HgPb4 (I4/m) by r²SCAN → V/N 29.8 Å3/atom
YBCO (Ba2YCu3O7) by r²SCAN → V/N 13.2 Å3/atom [measured: volume = 13.33 Å³/atom (diffraction)]